formula; space group; system; measured; functional; remark; calculated electronic band gap [eV]
BeO; P63/m; (0001) surface, 5.5 Å film; "bulk BeO (P63mc): band gap 10.59 eV (ground-state structure, not zinc-blende; at Γ)"; DFT-HSE06; -; 7.39
orthorhombic Cs2RbMnO4(1 0 0) surface; Imm2, no. 44; film 12.5 angstroms in thickness; -; DFT-HSE06; -; 2.88
tetragonal CuAgZnSnS4; I-4, no. 82; -; CuAgZnSnS4 (I-4): band gap 1.57 eV (film, reflectance); DFT-HSE06; -; 1.26
orthorhombic WMoSeTe3; Pmn21, no. 31; two-dimensional crystal, 1 ML; -; HSEsol; -; 1.53
tetragonal HfPtNiZn(1 0 0) surface; I-4m2, no. 119; film 9.9 angstroms in thickness; -; HSEsol; -; 0.00
monoclinic Ca3Zn2Si4(0 0 1) surface; C2/m, no. 12; film 16.2 angstroms in thickness; -; HISS; -; 0.00
hexagonal SrAgZn; P-62m, no. 189; -; -; HSE12s; -; 0.00
tetragonal Sc4PtIn3(1 1 0) surface; P4/mmm, no. 123; film 6.8 angstroms in thickness; -; DFT-HSE06; -; 0.00
rhombohedral TaIr3; R-3m, no. 166; -; -; MS1; -; 0.00
orthorhombic La2RhSn4(0 1 0) surface; Amm2, no. 38; film 11.5 angstroms in thickness; -; HISS; -; 0.00
vanadium(IV) oxide(R); -; (1 0 1) slab, film 4.8 angstroms in thickness; bulk VO2 (phase not stated): band gap 0.67 eV (semiconducting state, below transition); DFT-HSE06; doubtful; 1.46
monoclinic CdSnGe2O6(0 0 1) surface; C2/c, no. 15; film 10.5 angstroms in thickness; -; HISS; -; 3.16
tetragonal Sc5ZrIn4(1 0 1) surface; P4/mmm, no. 123; film 9.7 angstroms in thickness; -; DFT-HSE06; -; 0.00
SiTe2; P21/c; -; -; PBEsol+D3(BJ); -; 0.94
In2Al2PSb3; Cm; (010) surface, 4.4 Å film; -; DFT-HSE06; -; 2.09
B2 PdCu; -; -; band gap 0 eV (metallic, no gap); HSE12s; -; 0.00
trigonal Cd3ZnS2Te2(11-20) surface; P3m1, no. 156; film 4.3 angstroms in thickness; -; DFT-PBEsol; -; 2.40
triclinic CdAlCl4; P-1, no. 2; two-dimensional crystal, layer count 2; -; HSE06+D3; -; 3.88
NaLuSe2; R-3m; -; -; DFT-HSE06; -; 2.82
cubic ScRuNiZn(1 1 0) surface; F-43m, no. 216; film 8.6 angstroms in thickness; -; DFT-PBEsol; -; 0.00
rhombohedral CaPd2NiGa4(10-10) surface; R-3m, no. 166; film 4.8 angstroms in thickness; -; DFT-HSE06; -; 0.00
rhombohedral nickel monotelluride; R3m, no. 160; two-dimensional crystal, layer count 2; -; rVV10; -; 0.00
rhombohedral SnHgSe2; R3m, no. 160; two-dimensional crystal, 1 ML; -; DFT-HSE06; -; 0.89
tetragonal Ba2As(1 0 0) surface; I4/mmm, no. 139; film 9.8 angstroms in thickness; -; DFT-HSE06; -; 0.00